Computed values

ordered Cs₀.₅K₀.₅YCdN₂ in I4̄2m, +0.8% biaxial strain in the (001) plane; DFT-PBEsol; energy relative to the unstrained cell: 1.296 meV/atom; mean in-plane stress, positive in tension: 1.174 GPa
InAgSe₂ in R3̄m, +2.4% uniaxial strain along [1-100], other dimensions held; optB88-vdW; density of states within about 0.2 eV of the Fermi level: 0.380 states/eV per atom; mean Fermi velocity: 4.061 10⁵ m/s; energy relative to the unstrained cell: 3.898 meV/atom; uniaxial stress, positive in tension: 2.163 GPa
ZnCa₂N₂ in I4/mmm, +2.4% biaxial strain in the (001) plane; DFT-PBEsol; lowest optical phonon at the zone centre (negative if imaginary): 146.5 cm⁻¹
Mo₈N₅ in P4̄m2; PET-OMat-S (machine-learned potential) (remark: without LO-TO splitting); highest zone-center phonon frequency: 644 cm⁻¹
NiPtTe₂ in R3m, +1% biaxial strain in the (0001) plane; r2SCAN+rVV10; density of states within about 0.2 eV of the Fermi level: 0.499 states/eV per atom; mean Fermi velocity: 7.217 10⁵ m/s
In₂Ag₉Au in P4/mmm, +2.4% biaxial strain in the (100) plane; DFT-PBEsol; volume: 17.6 Å³ per atom
CdCaBr₄ in P2/m, +1.5% uniaxial strain along [001]; PBE+D3(BJ); volume: 30.6 Å³ per atom
GeMoP₂F₄ in Amm2; PBE+D3(BJ) (remark: doubtful); lattice constant b: 8.729 Å; lattice constant c: 6.683 Å
ScHF₂ in P4/mmm; DFT (LDA); volume: 15.2 Å³ per atom
WHfO₅ in I4mm, at 12 GPa; DFT-r2SCAN; theoretical band gap: 2.26 eV
PbBa₂P₂ in P4̄m2; DFT-PBE; formation energy: -0.62 eV per atom
Ta2CuAl5 in P4/mmm; EAM (force field); lowest optical phonon at the zone centre (negative if imaginary): 62.01 cm⁻¹
Ba2ZrTiO6 in Amm2, +3% biaxial strain in the (001) plane, other dimensions held; DFT-PBE; mean electron effective mass: 1.16 electron masses
GaPtY in P6̄2m; PET-OMat-S (machine-learned potential); elastic constant C44: 51.49 GPa; Poisson's ratio (Hill average): 0.353; longitudinal speed of sound in a polycrystal: 3.901 km/s; transverse speed of sound in a polycrystal: 1.861 km/s; elastic Debye temperature: 230.1 K
fcc Ni; DFT-PBE (remark: doubtful); density: 9.020 g/cm³; mean distance to the nearest neighbour: 2.482 Å; lattice constant a: 3.509 Å; mean distance from the Ni site to its 12 nearest neighbours: 2.482 Å [measured: density 8.8 g/cm³ (fcc, 298 K), a = 3.524 Å (fcc)]
RhRu₃Mo₂W₂ in Pm, -3.6% uniaxial strain along [100]; DFT-r2SCAN; lattice constant a: 6.295 Å; lattice constant b: 2.808 Å; lattice constant c: 6.592 Å; density: 13.79 g/cm³; mean distance to the nearest neighbour: 2.663 Å; shortest distance from Mo to its first shell of neighbours: 2.652 Å
ZrCu in Cm, -1.5% biaxial strain in the (010) plane; DFT-PBEsol; longest distance from Zr to its first shell of neighbours: 3.227 Å; strain normal to the (010) plane: 1.462 %
Cu3Au-type Ir₃Hf; DFT (LDA); volume: 14.7 Å³ per atom [measured: volume 15.13 Å³/atom (diffraction)]
Al₈Co₃Ir₅ in Amm2, -1% biaxial strain in the (100) plane; DFT (LDA); lattice constant a: 2.957 Å; lattice constant b: 5.783 Å; lattice constant c: 23.00 Å; density: 11.43 g/cm³; mean distance to the nearest neighbour: 2.489 Å; shortest distance from Co to its first shell of neighbours: 2.425 Å
wurtzite BN, +1% uniaxial strain along [0001]; DFT-r2SCAN; volume: 5.9 Å³ per atom [measured: unstrained BN (F-43m): volume 5.91 Å³/atom (diffraction)]
CuInSe2 in Pmn21, +2% biaxial strain in the (010) plane, other dimensions held; DFT-PBE; mean distance to the nearest neighbour: 2.523 Å; shortest distance from Se to its first shell of neighbours: 2.463 Å; longest distance from Se to its first shell of neighbours: 2.740 Å
NiFeO₂ in C2/m, -1.5% uniaxial strain along [010]; DFT-PBEsol; net magnetic moment: 0.00 μB per atom
ordered Si₀.₅Ge₀.₅C₇ in Imm2; GLLB-SC; theoretical band gap: 2.35 eV
B2 AgMg in Pm-3m, on the lattice of AgCd; MACE-MPA-0 (machine-learned potential) (remark: without LO-TO splitting); highest zone-center phonon frequency: 169 cm⁻¹
ordered In₀.₅Al₀.₅Bi in R3̄m; PET-OMAD-S (machine-learned potential); bulk modulus: 47 GPa
CuAu₂Co in C2/m; DFT-PBE (remark: doubtful: it includes the strain energy of another functional's geometry); formation energy: 0.22 eV per atom
BeGeSb₂ in R3m; DFT-PBEsol; volume: 25.1 Å³ per atom
Al₂LuLaO₆ in P4/mmm; SevenNet-l3i5 (machine-learned potential); formation energy: -3.22 eV per atom
NiCrSe₂ in P3̄m1, +0.8% uniaxial strain along [1-100]; PET-OMat-S (machine-learned potential); energy relative to the unstrained cell: 0.267 meV/atom; uniaxial stress, positive in tension: 0.643 GPa
ZrSSe, sheet; DFT-r2SCAN; theoretical band gap: 1.19 eV
BAlSbAs in P1; DFT-PBEsol; energy relative to the Pm order with 50% unlike pairs: -55.29 meV/atom
MoW₂S₃Se₃, freestanding sheet, -1.2% uniaxial strain in its plane, at right angles to a shortest lattice vector; DFT-PBE (remark: doubtful); ionization potential: 5.27 eV